Computed values

| compound | space group | case | method | remark | result | measured |
|---|---|---|---|---|---|---|
| titania(B) | C2/m, no. 12 | under uniaxial strain of -3% in the [010] direction, other dimensions fixed | PBEsol | doubtful | direction-averaged hole mass m$_{h}$ (harmonic mean) 3.075 m_e | unstrained TiO2 (anatase, I41/amd): hole mass 0.8 m_e |
| ordered Na$_{0.5}$Li$_{0.5}$S | P3m1, no. 156 | -0.75% (0001) biaxial strain | WC | - | direction-averaged hole mass m$_{h}$ (harmonic mean) 1.384 m_e | - |
| MgCd$_{4}$Zn$_{3}$O$_{8}$ | Pm, no. 6 | [001] axis strained uniaxially by +2.4% | revTPSS | doubtful: the gap is so narrow that the bands may be inverted | direction-averaged hole mass m$_{h}$ (harmonic mean) 0.186 m_e | - |
| BiSbS$_{3}$ | C2, no. 5 | +3% biaxial strain parallel to (001), zero out-of-plane strain | PBEsol | - | direction-averaged hole mass m$_{h}$ (harmonic mean) 0.720 m_e; energy relative to the unstrained structure 5.343 meV per atom; direction-averaged in-plane stress σ$_{ip}$ (positive for tension) 1.072 GPa | - |
| MoSeTe | P$\bar{6}$m2, no. 187 | - | PBE+D3(BJ) | - | direction-averaged hole mass m$_{h}$ (harmonic mean) 0.792 m_e; Voigt–Reuss–Hill shear modulus 40.77 GPa; Hill-averaged Young's modulus 97.04 GPa; second-order elastic constant C$_{11}$ 160.4 GPa; second-order elastic constant C$_{12}$ 35.06 GPa | - |
| Ag$_{2}$CeAs$_{2}$ | P$\bar{3}$m1, no. 164 | - | PBEsol | - | direction-averaged hole mass m$_{h}$ (harmonic mean) 0.842 m_e | - |
| Sc$_{2}$In$_{3}$AlN$_{6}$ | Amm2, no. 38 | - | PBEsol | doubtful | direction-averaged hole mass m$_{h}$ (harmonic mean) 1.558 m_e | - |
| Ge$_{3}$As$_{4}$ | P31c, no. 159 | - | r2SCAN | - | direction-averaged hole mass m$_{h}$ (harmonic mean) 0.467 m_e | - |
| Ga$_{3}$P$_{2}$As | P3m1, no. 156 | -1.6% (0001) biaxial strain | PBE+D3 | - | direction-averaged hole mass m$_{h}$ (harmonic mean) 0.189 m_e | - |
| cubic cesium lead tribromide | - | +1.5% biaxial strain parallel to (001), zero out-of-plane strain | LAK | - | direction-averaged hole mass m$_{h}$ (harmonic mean) 0.233 m_e; direction-averaged in-plane stress σ$_{ip}$ (positive for tension) 0.794 GPa | unstrained CsPbBr3 (Pnma): hole mass 0.24 m_e (single crystal, angle-resolved photoelectron spectroscopy) |
| cubic perovskite cesium tin tribromide | - | [110] axis strained uniaxially by +2% | PBE | - | direction-averaged hole mass m$_{h}$ (harmonic mean) 0.076 m_e; energy relative to the unstrained structure 0.833 meV per atom; tension-positive uniaxial stress 0.328 GPa | - |
| CaB$_{2}$SnO$_{6}$ | R$\bar{3}$, no. 148 | - | PBE | doubtful | direction-averaged hole mass m$_{h}$ (harmonic mean) 2.696 m_e | - |
| LaYAl$_{2}$O$_{6}$ | I$\bar{4}$2m, no. 121 | under uniaxial strain of -4.5% in the [001] direction, other dimensions fixed | PBEsol | doubtful | direction-averaged hole mass m$_{h}$ (harmonic mean) 1.950 m_e | - |
| wurtzite silicon carbide | - | -0.8% (10$\bar{1}$0) biaxial strain | PBE+D3 | - | direction-averaged hole mass m$_{h}$ (harmonic mean) 0.746 m_e; energy relative to the unstrained structure 2.354 meV per atom; direction-averaged in-plane stress σ$_{ip}$ (positive for tension) -4.508 GPa | unstrained SiC (phase not stated): hole mass 1 m_e |
| NaZnCO$_{3}$F | P$\bar{6}$m2, no. 187 | - | mBJ | doubtful | direction-averaged hole mass m$_{h}$ (harmonic mean) 3.797 m_e | - |
| CdSSe$_{4}$ | Pmn2$_{1}$, no. 31 | [100] axis strained uniaxially by +1.6% | PBE+D3(BJ) | - | direction-averaged hole mass m$_{h}$ (harmonic mean) 0.400 m_e; energy relative to the unstrained structure 1.076 meV per atom; tension-positive uniaxial stress 0.741 GPa | - |
| MgZnGa$_{4}$O$_{8}$ | F$\bar{4}$3m, no. 216 | - | PBEsol | - | direction-averaged hole mass m$_{h}$ (harmonic mean) 2.529 m_e | - |
| Cd$_{3}$HgSTe$_{3}$ | Pm, no. 6 | - | r2SCAN | doubtful: the gap is so narrow that the bands may be inverted | direction-averaged hole mass m$_{h}$ (harmonic mean) 0.132 m_e | - |
| WSSe | - | two-dimensional crystal, uniaxial strain of +4% parallel to the shortest primitive vector | r2SCAN | - | direction-averaged hole mass m$_{h}$ (harmonic mean) 1.874 m_e; energy relative to the unstrained structure 18.16 meV per atom; σ$_{2D}$ (uniaxial, tensile positive) 4.606 N/m | - |
| Mg$_{2}$TiSiO$_{6}$ | R3, no. 146 | [11$\bar{2}$0] axis strained uniaxially by +2.4% | PBEsol | doubtful | direction-averaged hole mass m$_{h}$ (harmonic mean) 2.886 m_e | - |
| hexagonal chromium disilicide | - | [0001] axis strained uniaxially by -1.2% | PBEsol | - | direction-averaged hole mass m$_{h}$ (harmonic mean) 1.050 m_e; energy relative to the unstrained structure 2.147 meV per atom; tension-positive uniaxial stress -4.926 GPa | unstrained CrSi2 (C40, P6222): hole mass 3.2 m_e (density-of-states) |
| Pb3CdSSe3 | R3m | +2% biaxial strain in the (0001) plane | PBEsol | - | direction-averaged hole mass m$_{h}$ (harmonic mean) 0.190 m_e; energy relative to the unstrained structure 4.917 meV per atom; direction-averaged in-plane stress σ$_{ip}$ (positive for tension) 1.527 GPa | - |
| Si2CO6 | C2 | -2.4% uniaxial strain along [010] | LDA | - | direction-averaged hole mass m$_{h}$ (harmonic mean) 3.106 m_e; energy relative to the unstrained structure 2.190 meV per atom; tension-positive uniaxial stress -2.556 GPa | - |
| Tl2ZnTiS4 | C2/m | +4.5% shear strain between [100] and [010] | PBE | - | direction-averaged hole mass m$_{h}$ (harmonic mean) 0.546 m_e; energy relative to the unstrained structure 3.066 meV per atom; stress in shear 0.965 GPa | - |
| CdHgZnSe$_{3}$ | Imm2, no. 44 | - | revPBE | doubtful: the gap is so narrow that the bands may be inverted | direction-averaged hole mass m$_{h}$ (harmonic mean) 0.067 m_e | - |
| BaSr$_{2}$Zr$_{3}$O$_{9}$ | P4/mmm, no. 123 | - | PBEsol | doubtful | direction-averaged hole mass m$_{h}$ (harmonic mean) 1.462 m_e | - |
| Hf$_{2}$ZrTiO$_{8}$ | Pmm2, no. 25 | at 1.5 GPa | LDA | - | direction-averaged hole mass m$_{h}$ (harmonic mean) 1.585 m_e | - |
| SrPbZr2O6 | Pmm2 | -3.6% uniaxial strain along [010], other dimensions held | PBE | doubtful | direction-averaged hole mass m$_{h}$ (harmonic mean) 2.117 m_e | - |
| HfSn$_{3}$O$_{8}$ | R$\bar{3}$m, no. 166 | - | PBEsol | - | direction-averaged hole mass m$_{h}$ (harmonic mean) 1.703 m_e | - |
| GaAl$_{6}$SbAs$_{6}$ | Cm, no. 8 | - | rSCAN | doubtful | direction-averaged hole mass m$_{h}$ (harmonic mean) 0.375 m_e | - |
| In$_{2}$Ga$_{3}$Al$_{3}$N$_{8}$ | Pm, no. 6 | -3% biaxial strain parallel to (001), zero out-of-plane strain | PBEsol | - | direction-averaged hole mass m$_{h}$ (harmonic mean) 0.628 m_e; energy relative to the unstrained structure 30.41 meV per atom; direction-averaged in-plane stress σ$_{ip}$ (positive for tension) -14.21 GPa | - |
| Ti$_{2}$SiO$_{6}$ | C2, no. 5 | [001] axis strained uniaxially by -3% | PBE | - | direction-averaged hole mass m$_{h}$ (harmonic mean) 2.035 m_e | - |